Within rev-vdW-DF2, ordered Sn0.125Si0.875 [No. 121] (-3% isotropic strain within the (001) plane) is found to have a V/N of 21.1 Å3/atom.
Within r2SCAN meta-GGA, MnAs2 [No. 58] is found to have a DOS near EF (about ±0.2 eV) of 0.294 states/eV per atom, a spin polarisation near the Fermi level of -84.88 % and a max. atomic spin moment ms of 1.198 μB.
Within r2SCAN+D3(BJ)-ATM, BeMg3Te4 [Cm] (remark: doubtful: it includes the strain energy of another functional's geometry) is found to have a ΔHf of -0.85 eV per atom.
AgInGeTe2S2 [C2] was studied in evGW0@r2SCAN, where its calculated band gap equals 1.75 eV.
CdSe [Fm-3m] (at 0.5 GPa) was studied in DFT-LDA, where its V/N equals 21.3 Å3/atom. Measurements on CdSe (P63mc) at ambient pressure find a volume of 28.05 Å³/atom (diffraction).
tilasite (CaMgAsO4F) (pressure: 8 GPa) was studied in r2SCAN meta-GGA, where its cell parameter a equals 6.524 Å, its b lattice parameter equals 8.807 Å, its cell length c equals 6.833 Å, its theoretical density equals 4.092 g cm⁻³, its avg. NN distance rNN equals 1.793 Å and its d_min(Ca–first shell) equals 2.212 Å. When CaMgAsO4F (tilasite, C2/c) at ambient pressure is measured, the density is 3.77 g/cm³ (single crystal). When CaMgAsO4F (C2/c) is measured, a = 6.683, b = 8.95 Å (X-ray diffraction, on the paper's own axes).
L12 MnNi3 was studied in HSE06 hybrid DFT, where its DOS near EF (about ±0.2 eV) equals 0.305 states/eV per atom, its spin polarisation near the Fermi level equals -22.28 % and its max. atomic spin moment ms equals 3.945 μB. In experiments on it, the ordered moment is 3.18 μB (powder, for Mn, ordered, W = 0.905, neutron diffraction).
Within HSE06 hybrid DFT, SrIn2O4 [No. 62] is found to have a theoretical density of 6.837 g cm⁻³, an avg. NN distance rNN of 2.219 Å, a cell parameter a of 9.844 Å, a b lattice parameter of 3.269 Å, a cell length c of 11.51 Å and an average nearest-neighbor distance at the 6-coordinate In site of 2.199 Å. In the lab, it shows a = 9.809, b = 3.265, c = 11.449 Å (diffraction, on the paper's own axes).
Within HSE06+D3(BJ), BiIn2LaTe6 [No. 8] is found to have a V/N of 32.2 Å3/atom.
AgInCl4 [No. 82] (in the unit cell of NaInCl4) was studied in DFT (PBEsol) (remark: without LO-TO splitting), where its highest optical phonon frequency at Γ equals 313 cm⁻¹.
Sc6SbAs2Se3 [No. 12] was studied in BEEF-vdW, where its V/N equals 21.6 Å3/atom.
Cs2ZnMgI2Br4 [I4/mmm] was studied in HSE06 hybrid DFT, where its CBM effective mass equals 0.29 m₀.
Within r2SCAN meta-GGA, GaBiO4 [No. 65] (applied [100]–[001] shear of +6.75%) is found to have an avg. NN distance rNN of 1.976 Å, a d_min(Ga–first shell) of 1.949 Å and a distance from gallium to the furthest atom in its first coordination sphere of 2.079 Å.
LaY [No. 123] was studied in DFT (PBEsol) (remark: doubtful: the cell and its end members may not have kept one structure), where its ΔH_mix from the Fm-3m end members La and Y equals 4.247 meV atom⁻¹.
wurtzite InN [No. 186] ([11-20] axis strained uniaxially by -0.8%) was studied in AM05, where its V/N equals 15.7 Å3/atom. In experiments on unstrained InN (P63mc), the volume is 15.39 Å³/atom (diffraction).
Ga3Al2N4P [No. 160] was studied in r2SCAN meta-GGA, where its calculated band gap equals 0.00 eV.
Within DFT (PBEsol), Ni4Ag [R-3m] is found to have a stiffness matrix element C13 of 114.6 GPa, a stiffness matrix element C33 of 329.9 GPa, a stiffness matrix element C44 of 62.27 GPa, a max. atomic spin moment ms of 0.685 μB, a Hill-averaged Poisson ratio of 0.325 and an isotropic aggregate VP of 5.528 km/s.
La2CuSi3 [No. 187] (in the unit cell of La2AgSi3) was studied in r2SCAN meta-GGA, where its ρph(300 K) in the ab plane equals 29.63 μΩ cm, its phonon-limited resistivity along the c axis at room temperature equals 318.9 μΩ cm and its 300 K electron mean free path equals 4.809 nm.
Within DFT-LDA, ordered CuIn0.5Al0.5Se2 [No. 82] (+1.5% biaxial strain in (001), no Poisson relaxation) is found to have a calculated minimum vertical band gap of 0.203 eV.
chalcopyrite CuGaTe2 [I-42d] was studied in PET-MAD-S 1.6 (machine-learned potential), where its V/N equals 27.4 Å3/atom.
MgSc2Sn [No. 123] was studied in HSE06 hybrid DFT, where its V/N equals 22.2 Å3/atom.
Sc2Ru3Pt [No. 166] was studied in HSE06 hybrid DFT, where its DOS near EF (about ±0.2 eV) equals 0.401 states/eV per atom, its modulus of rigidity (Hill average) equals 73.58 GPa, its polycrystalline Young's modulus (Hill) equals 197.1 GPa, its stiffness matrix element C11 equals 316.6 GPa, its stiffness matrix element C12 equals 209.3 GPa and its stiffness matrix element C13 equals 119.2 GPa.
MgTe [R3m] (at 0.5 GPa) was studied in LC-ωPBE, where its calculated minimum vertical band gap equals 7.917 eV. In the lab, MgTe (F-43m) at ambient pressure shows a band gap of 3.5 eV (quoted in the Experimental column of Table 1).
Within PET-OMat-S (machine-learned potential), ZnFeSb [No. 129] is found to have a modulus of rigidity (Hill average) of 56.10 GPa, a polycrystalline Young's modulus (Hill) of 141.9 GPa, a stiffness matrix element C11 of 188.0 GPa, a stiffness matrix element C12 of 43.40 GPa, a stiffness matrix element C13 of 59.03 GPa and a stiffness matrix element C33 of 207.5 GPa.